Simulation summary

Sc5FePd4 (space group P4/mmm) by r2SCAN+rVV10 -> ΔH$_f$ -0.72 eV per atom
Cs$_3$AuGe$_4$ (space group No. 59), under uniaxial strain of -0.5% in the [010] direction by PBEsol (remark: doubtful) -> reciprocal of the direction-averaged inverse hole effective mass 0.405 m0
Cd$_3$AsCl$_3$ (space group No. 6) by PET-OMat-S (machine-learned potential) -> mean atomic volume 33.7 Å^3/atom [experiment: Cd3AsCl3 (Pnma): volume = 26.93 Å³/atom (diffraction)]
ZrMoSi$_2$C$_4$ (space group No. 156) by MACE-MPA-0 (machine-learned potential) (remark: doubtful: it relaxed to a cell whose proportions differ from the given one's by over 8%) -> mean atomic volume 12.4 Å^3/atom
Cs$_2$FeBrF$_6$ (space group No. 139) by LDA -> max. atomic spin moment m$_s$ 4.025 μ_B
ordered Mg$_{0.2}$Cd$_{0.4}$Hg$_{0.4}$Te (space group No. 119), uniaxial strain ∥ [001]: +2%, transverse dimensions constant by HSE06 -> computed VBM–CBM gap 0.92 eV
LaMnAl$_6$ (space group No. 123), spins antiparallel between neighbouring (100) planes by MS-B86bl -> near-Fermi-level density of states (DOS, window half-width ≈ 0.4 eV) 0.443 states/eV per atom, max. atomic spin moment m$_s$ 2.662 μ_B
Ba$_2$AgB$_2$O$_6$ (space group No. 12) by LAK -> near-Fermi-level density of states (DOS, window half-width ≈ 0.4 eV) 0.114 states/eV per atom
Eu$_2$NiCuAs$_2$ (space group No. 187) by rMS-RPBEl -> total magnetic moment per atom 2.24 Bohr magnetons per atom
IrGe (space group No. 216) by PBEsol -> bulk modulus 138 GPa
MnRuRhGa (space group No. 160), external pressure of 6 GPa by HSE06 -> computed VBM–CBM gap 0.00 eV
Pd$_2$Ni$_2$Al (space group No. 139) by r²SCAN -> total magnetic moment per atom 0.27 Bohr magnetons per atom
C$_7$H$_8$N$_4$Te (space group No. 4) by LDA -> computed smallest valence-to-conduction band gap at the same k-point 1.502 eV
NbMo$_2$Si$_3$C$_6$ (space group No. 156) by PET-OMat-S (machine-learned potential) -> mean atomic volume 11.9 Å^3/atom
Ti$_3$STe$_5$ (space group No. 156), +3% biaxial strain in (0001), no Poisson relaxation by HSE06+D3(BJ) -> computed VBM–CBM gap 0.00 eV
SnHfMoS$_6$ (space group No. 156) by TPSS -> computed VBM–CBM gap 0.00 eV
InAlBAs3 (space group Pm), Pm order with 67% unlike pairs by HSE06 -> computed VBM–CBM gap 0.46 eV
Pd$_2$Ni$_{12}$CuAg (space group No. 65) by r²SCAN -> spin polarisation in the vicinity of the Fermi level -73.65 %, max. atomic spin moment m$_s$ 0.779 μ_B
ordered MnS$_{0.5}$Te$_{0.5}$ (space group No. 26), in the unit cell of Mg$_2$STe by r²SCAN -> total magnetic moment per atom 2.50 Bohr magnetons per atom
Hf$_2$Co$_2$Ag (space group No. 127) by PBEsol -> elastic stiffness c33 206.3 GPa, elastic stiffness c44 72.53 GPa, Poisson's ratio (Hill) 0.340, longitudinal sound speed in the polycrystalline material 4.380 km/s, transverse sound velocity v$_t$ of the polycrystalline aggregate 2.154 km/s, θ$_D$^el 288.9 K
Cr$_2$TaMoC$_4$ (space group No. 25), Pmm2 ordering, 22% unlike pairs by PET-OMat-S (machine-learned potential) -> total energy with respect to the Pmm2 configuration with 44% unlike-atom pairs -2.387 meV per atom
Cs3RbOI2 (space group Immm) by MACE-MPA-0 (machine-learned potential) -> mean atomic volume 46.0 Å^3/atom
ordered In$_{0.5}$Ga$_{0.5}$P$_{0.5}$As$_{0.5}$ (space group No. 25), biaxial ε$_∥$ = +1.6%, (001) plane by r²SCAN -> m$_e$* 0.05 m0
W2GaC (space group R-3m) by PBEsol -> wavenumber of the lowest-lying optical phonon at the Brillouin zone centre (negative if imaginary) 72.65 cm^-1
AgLiWO$_4$ (space group No. 82) by PBEsol -> bulk modulus 39 GPa
TiSnPtS$_6$ (space group No. 163), in the unit cell of HfSnPtS$_6$ by r2SCAN+rVV10 -> mean NN distance 2.430 Å, average distance from the Ti site to its 6 nearest neighbors 2.472 Å
ZnInGaSe$_3$Te (space group No. 1), P1 ordering, 50% unlike pairs by vdW-DF-cx (remark: doubtful: it includes the strain energy of another functional's geometry) -> ΔH$_f$ -0.50 eV per atom
titanium orthosilicate (space group No. 88), uniaxial strain ∥ [110]: +4.5%, transverse dimensions constant by GW (G0W0@r2SCAN) -> computed smallest valence-to-conduction band gap at the same k-point 3.862 eV
Sc$_2$Co$_3$Fe (space group No. 194) by PBEsol (remark: doubtful) -> near-Fermi-level density of states (DOS, window half-width ≈ 0.4 eV) 1.123 states/eV per atom
Nb$_3$S (space group No. 223) by PBEsol -> ΔH$_f$ -0.28 eV per atom
CaIn2Te4 (space group I422) by PBEsol -> ΔH$_f$ -0.61 eV per atom
Ti$_4$AuC$_2$As (space group No. 187), under uniaxial strain of +4.5% in the [11-20] direction by r²SCAN -> mean atomic volume 13.8 Å^3/atom